DFT-PBEsol run on orthorhombic LiSr2Ge3 (space group #58), Li_{Ge} (q = 0) defect (4-fold site), supercell size: 48 atoms finished: density of states within about 0.4 eV of the Fermi energy = 0.285 states/eV per atom
DFT-PBEsol run on hexagonal HfMoN2 (space group #187) (remark: without LO-TO splitting) finished: highest Γ-point phonon frequency = 538 cm⁻¹
DFT-PBEsol run on L12 Ni3Pt (space group Pm-3m), (111) surface, 4.2 Å film finished: E_vac − E_F = 5.29 eV
DFT-r2SCAN run on cubic C (space group #227), (110) slab, d_slab = 20.1 Å, hydrogen termination finished: ionization potential = 2.97 eV
PBE+D3 run on triclinic Ca8P2SbAsI4 (space group #2) (remark: doubtful: it includes the strain energy of another functional's geometry) finished: formation energy = -1.51 eV/atom
DFT-PBE run on MgSb2O6 (space group P42/mnm) finished: volume = 11.7 Å³/atom; vs experiment: volume = 10.97 Å³/atom (diffraction)
MACE-MPA-0 (machine-learned potential) run on orthorhombic NiCu5 (space group #65) finished: volume = 11.8 Å³/atom
r²SCAN+D3(BJ) run on trigonal Cd6S3SeTe2 (space group #156), P_{Te} defect (site 1 of 2), 1/6 substitution (remark: doubtful) finished: net spin magnetization integrated over the cell = 0.460 Bohr magnetons, largest atomic spin magnetic moment = 0.056 Bohr magnetons
SevenNet-0 (machine-learned potential) run on orthorhombic Zn3S2Se (space group #44) finished: formation energy = -0.78 eV/atom
DFT-PBEsol run on LaYSi (space group I4/mmm) finished: lattice parameter along the a axis = 4.446 angstrom, c-axis lattice parameter = 16.26 angstrom
DFT (LDA) run on Fe4S2TeSe, isolated sheet (remark: doubtful) finished: E_vac − E_F = 4.82 eV
DFT-PBE run on trigonal Ti2NbCN2 (space group #164), (10-10) slab, slab thickness = 10.6 Å finished: avg. NN distance r_NN = 2.055 angstrom, distance between the top and bottom atomic planes of the slab = 9.591 angstrom, minimum nearest-neighbour distance = 1.927 angstrom
DFT-r2SCAN run on rhombohedral In7PAs6 (space group #146), Cu_{i} (q = 0) defect, 28 atoms per supercell, pure elements as reference (remark: doubtful: the cell, or its vacuum, may be too small for this result) finished: energy of formation = 1.87 eV
MACE-MPA-0 (machine-learned potential) run on Heusler MnFe2Al, Mn_{Al} (q = 0) defect, 32 atoms per supercell, pure elements as reference finished: energy of formation = 0.91 eV
DFT (LDA) run on Mg4AsBr4Cl (space group P-6) finished: CBM effective mass = 0.25 m₀
DFT-r2SCAN run on monoclinic NbW3S5Se3 (space group #8) (remark: doubtful) finished: density of states within about 0.4 eV of the Fermi energy = 0.254 states/eV per atom